[PET-OMAD-S (machine-learned potential)] rock-salt FRb in Fm-3m, P = 3 GPa: isotropic aggregate V_P = 3.914 km/s, transverse elastic wave velocity in the polycrystal = 1.989 km/s, elastic Debye temperature θ_D = 243.2 K; vs experiment: FRb (NaCl structure, Fm-3m) at ambient pressure: Debye temperature 216 K (298 K, from Debye-Waller factors, X-ray/neutron diffraction or Mossbauer); FRb (rock salt, Fm-3m) at ambient pressure: longitudinal speed of sound 3.42 km/s (polycrystal), transverse speed of sound 1.828 km/s (295 K, Hill average of single-crystal constants, ultrasonic pulse)
[PET-OMat-S+D3(BJ) (machine-learned potential)] wurtzite MgSe, (0001) in-plane biaxial strain of +2%: direction-averaged lattice contribution to the thermal conductivity at room temperature = 17.48 W/mK, κ_L perpendicular to c at room temperature = 16.82 W/mK, lattice thermal conductivity in the c direction at room temperature = 18.79 W/mK, mean phonon thermal conductivity κ_ph at room temperature, excluding phonon-isotope scattering = 18.76 W/mK
[PBEsol on HSE06 bands+SOC] zinc-blende BP in F-43m, -3% biaxial strain in the (001) plane: direction-averaged μ_e at room temperature = 1606 cm²/Vs, directionally averaged electron mobility in the plane of the applied strain at room temperature = 1285 cm²/Vs, out-of-plane electron mobility at room temperature under in-plane strain = 2248 cm²/Vs, one-third of the trace of the hole mobility tensor at room temperature = 1874 cm²/Vs, mean in-plane hole mobility at room temperature (plane of strain) = 1543 cm²/Vs, μ_p normal to the strained plane at room temperature = 2537 cm²/Vs; vs experiment: unstrained BP (F-43m): hole mobility 500 cm²/(V s) (300 K, drift mobility, purest material); unstrained BP (zincblende, F-43m): electron mobility 120 cm²/(V s)
[MACE-MPA-0 (machine-learned potential)] shandite-type Ni3Sn2S2 in R-3m, +2.4% uniaxial strain along [0001], other dimensions held: E_strain = 3.910 meV per atom, uniaxial tensile stress (negative in compression) = 3.010 GPa
[r2SCAN+D3(BJ)-ATM] CHfNW in P3m1: ΔE_f = -0.7 eV per atom
[DFT (PBEsol)] zinc-blende SeZn in F-43m: G_VRH = 28.81 GPa, polycrystalline Young's modulus (Hill) = 75.40 GPa, C11 = 89.46 GPa, C12 = 53.60 GPa, C44 = 39.60 GPa; vs experiment: shear modulus 28.9 GPa (polycrystal, ultrasonic pulse-echo overlap), Young's modulus 71 GPa (polycrystal), C11 82.6 GPa (cubic), C12 50.6 GPa (295 K, ultrasonic pulse echo), C44 44.1 GPa (cubic ZnS structure)
[DFT (r2SCAN)] MgPb2Se2Te in I4/mmm: electron band mass = 0.20 mₑ
[DFT (PBEsol)] rock-salt CZr, applied [110]–[001] shear of +3.38%: electron-phonon coupling constant λ = 0.171, electron mean free path at room temperature = 22.30 nm
[PET-OMAD-S (machine-learned potential)] K in Im-3m: cell volume per atom = 70 Å3/atom; vs experiment: volume 75.62 Å³/atom (diffraction)
[DFT (PBEsol)] fluorite-type F2Hg: lowest Γ-point phonon frequency excluding acoustic modes (imaginary reported as negative) = 193.4 1/cm
[DFT (PBEsol)] ZrPtGe in F-43m, +2% biaxial strain in the (111) plane: cell volume per atom = 20 Å3/atom; vs experiment: unstrained ZrPtGe (Pnma): volume 16.91 Å³/atom (295 K, diffraction)
[DFT (LDA)] half-Heusler NiSbSc: cell volume per atom = 18 Å3/atom